compound; space group; case; functional; remark; result; experimental value
AgGeF6; P-1; -; PET-MAD-S 1.6 (machine-learned potential); -; ΔHf -2.12 eV/atom; -
Ga4TeSeS2; P3m1; biaxially strained by -1% in the (0001) plane; PBE+D3(BJ); -; frequency of the lowest Γ-point optical mode (negative values denote imaginary frequencies) 20.98 cm-1; -
cubic perovskite KMgF3; -; biaxially strained by +1% in the (110) plane; RPBE; -; ⟨σ∥⟩ (tension positive) 1.195 GPa; -
Mo3ReS7Te; Cm; biaxially strained by +2.25% in the (100) plane; PBE+D3(BJ); -; "d_max from Mo to its first coordination shell 2.452 Å; strain perpendicular to the (100) plane -1.159 %"; -
Mo4FeNiB4; C2/m; -; WC; -; N(E) within ~0.2 eV of EF 0.459 states/eV per atom; -
MgY2Ni2; P4/mbm; -; DFT-PBE; -; cell volume per atom 20.2 Å³ per atom; -
BaSrMn2O6; P-6m2; -; PBE0; not the ground state; calculated Eg 3.47 eV; -
Pb2TiSnO6; Pmm2; biaxially strained by +1% in the (001) plane; DFT-PBE; -; "unit cell dimension a 4.074 Å; b-axis length 8.083 Å; unit cell dimension c 4.207 Å; density 8.113 g/cc; average nearest-neighbor distance 2.070 Å; shortest bond length from Sn to its first coordination sphere 2.029 Å"; -
TiMo; Cmmm; -0.5% uniaxial deformation along [010]; DFT-PBE; -; "unit cell dimension a 3.179 Å; b-axis length 4.643 Å; unit cell dimension c 4.314 Å; density 7.500 g/cc; average nearest-neighbor distance 2.679 Å; shortest bond length from Ti to its first coordination sphere 2.679 Å"; -
ZrSi; F-43m; pressurized to 12 GPa; DFT-PBEsol; -; cell volume per atom 23.4 Å³ per atom; ZrSi (Cmcm) at ambient pressure: volume = 17.49 Å³/atom (diffraction)
Pb3S2Se; I4/mmm; -; SevenNet-l3i5 (machine-learned potential); -; cell volume per atom 28.1 Å³ per atom; -
WMo3SSe7; -; free-standing 2D crystal, biaxially strained in plane by +2%; WC; -; hole effective mass (harmonic mean over directions) 2.311 m_e; -
rock-salt VN; Fm-3m; -; DFT-r2SCAN; -; "elastic constant C44 143.5 GPa; Poisson's ratio (Hill) 0.278; speed of sound (longitudinal, polycrystalline) 9.570 km s⁻¹; polycrystalline transverse sound velocity 5.311 km s⁻¹; ΘD (elastic) 857.9 K"; "Debye temperature = 527 K (NaCl type, 298 K, diffraction, X-ray Debye-Waller factors); VN (Fm-3m): C44 = 133 GPa (film, line-focus acoustic microscopy), Poisson's ratio = 0.256 (film, VRH average of measured elastic constants)"
B2 NiAl; -; under uniaxial strain of +2% in the [111] direction, other dimensions fixed; DFT-PBE; -; "N(E) within ~0.2 eV of EF 0.430 states/eV per atom; mean carrier speed at the Fermi energy 6.892 10⁵ m/s; strain-induced change in total energy 4.503 meV/atom; axial stress under uniaxial loading (tensile positive) 5.866 GPa"; -
Ag3Fe; Fm-3m; -; DFT-PBE; -; magnetic moment per atom 0.76 μB per atom; -
Sb4SSe5; -; sheet; DFT-PBEsol; doubtful; hole effective mass (harmonic mean over directions) 0.747 m_e; -
SnSi3C2Ge2; Pm; pressurized to 15 GPa; PET-OMAD-S (machine-learned potential); -; cell volume per atom 13.9 Å³ per atom; -
TaTiSi; P3212; -; PET-OMat-S (machine-learned potential); -; frequency of the lowest Γ-point optical mode (negative values denote imaginary frequencies) 71.04 cm-1; -
K3AgCr2O8; P-3m1; same cell size and shape as K3NaCr2O8; DFT-r2SCAN; -; calculated lowest direct band-gap energy E_dir 2.321 eV; -
Ga2CS; P3m1; -; DFT-PBE; -; electron band mass 0.15 m_e; -
Al2PN; R3m; -; PBE+D3(BJ); -; cell volume per atom 14.9 Å³ per atom; -
CrB-type YbSi; Cmcm; -; r2SCAN+D4; -; "N(E) within ~0.2 eV of EF 0.354 states/eV per atom; mean carrier speed at the Fermi energy 4.348 10⁵ m/s"; -
Sr3ZrSn2O9; P-3m1; -; DFT-PBEsol; doubtful: it includes the strain energy of another functional's geometry; ΔHf -2.78 eV/atom; -
CuS; F-43m; -; SevenNet-l3i5 (machine-learned potential); -; cell volume per atom 17.6 Å³ per atom; CuS (P63/mmc): volume = 17.01 Å³/atom (diffraction)
LaFeO3; Pm-3m; -; DFT-PBEsol; -; cell volume per atom 11.0 Å³ per atom; LaFeO3 (Pnma): volume = 12.11 Å³/atom (diffraction)
hausmannite (Mn3O4); -; -2.25% uniaxial deformation along [001]; DFT-PBE; not the ground state; magnetic moment per atom 1.85 μB per atom; unstrained Mn3O4 (body-centred tetragonal, I41/amd): saturation moment per atom = 0.264 μB
MgSiO3; C2/m; -; revPBE+D3(BJ); -; electron band mass 0.43 m_e; -
MgO; Fm-3m; -; DFT-r2SCAN; -; K0 167 GPa; bulk modulus = 163.1 GPa (experimental value quoted from Sinogeikin and Bass)
BiSbSeTe2; -; free-standing 2D crystal; DFT-PBE; -; ΔHf -0.23 eV/atom; -
SiC; I-4m2; -; DFT-r2SCAN; doubtful; N(E) within ~0.2 eV of EF 0.251 states/eV per atom; -
BaHf2O5; C2/m; -; DFT-PBEsol; -; "density 8.130 g/cc; average nearest-neighbor distance 2.081 Å; unit cell dimension a 18.14 Å; b-axis length 4.079 Å; unit cell dimension c 9.743 Å; β (conventional cell) 102.5 deg"; -
ordered Al0.75In0.25N; P-43m; pressurized to 3 GPa; DFT-PBE; -; cell volume per atom 11.6 Å³ per atom; -